r²SCAN predicts that the (010) surface plane of orthorhombic SiSn (Pnnm) (12.7 Å film, hydrogen-capped) has a surface formation energy with respect to the bulk and H2 molecules of 0.298 J/m2.
r²SCAN gives nickel on the iridium site (NiIr) in rhombohedral LaIrAl2 (R3m) (1 in 16) an energy of substitution of 1.27 eV.
PBEsol gives the (10-10) surface of ZrRuAl (P-62m) (21.0 Å film) a density of states within about 0.2 eV of the Fermi energy of 0.696 states/eV per atom.
HSE06 gives UPbO4 (Pbcm) a calculated maximum bandgap in the neighbourhood of the Fermi energy of 3.100 eV and a calculated highest occupied to lowest unoccupied eigenvalue gap of 3.100 eV.
LDA gives osmium on the iron site (Os(Fe)) in rhombohedral Nb2V3Fe (R-3m) (1 in 4) (remark: doubtful: it includes the strain energy of another functional's geometry) an energy of substitution of -0.38 eV.
HSE06 predicts that the (100) surface plane of orthorhombic Cu2SiSe3 (Cmc2_1) (5.7 Å film) has an average distance from each atom to its closest neighbor of 2.297 Å, a separation of the film's two opposite outermost atomic planes of 3.939 Å and a shortest interatomic distance of 2.236 Å.
PBEsol predicts that the (100) surface plane of orthorhombic InAlAsSb (Pmn2_1) (10.8 Å film) has a calculated minimum vertical band gap of 1.152 eV.
PET-OMAD-S (machine-learned potential) gives rhombohedral V3N2 (R-3c) a V/N of 9.5 A^3/atom.
HSE06 gives vanadium on the zinc site in ilmenite-type zinc metatitanate (R-3) (12.5% V) a unit cell dimension a of 5.070 Å, a length of lattice vector c of 13.93 Å, an average nearest-neighbor distance at the 6-coordinate dopant site of 2.119 Å and a volume change per atom of 0.211 %.
PBEsol predicts that a neutral sulfur monovacancy (VS) in hexagonal NaAuS (P6_3/mmc) (24-atom cell) has a highest spin moment of any atom of 0.001 Bohr magnetons.
PBEsol predicts that the (100) surface plane of baddeleyite-type TaNO (4.9 Å film) has an IP of 6.64 eV.
LDA gives iron on the platinum site (FePt) in tetragonal Ba3PtO4 (I4/mmm) (1 in 4) (remark: doubtful: it includes the strain energy of another functional's geometry) an energy of substitution of -0.29 eV.
r²SCAN gives Ca4MnHgO6 (C2/m) (remark: doubtful: the cell is unstable against strain in DFT) an incompressibility of 123 GPa.
HSE06 predicts that a neutral phosphorus monovacancy (VP) (site 1 of 2) in monoclinic InGaPAs (P2) (24-atom cell, from the pure elements) (remark: doubtful: it includes the strain energy of another functional's geometry) has an E_form of 2.82 eV.
PBEsol predicts that trigonal NdAl2Ge2 (P-3m1) has a unit cell dimension a of 4.224 Å, a length of lattice vector c of 6.874 Å, a mass density of 5.369 g cm⁻³, an average distance from each atom to its closest neighbor of 2.636 Å and a shortest interatomic distance of 2.538 Å. Experiment gives NdAl2Ge2 (P-3m1) a = 4.269, c = 6.832 Å (powder, X-ray diffraction).
PET-OMAD-S (machine-learned potential) gives triclinic Ba2SiGeTe6 (P1) an incompressibility of 16 GPa.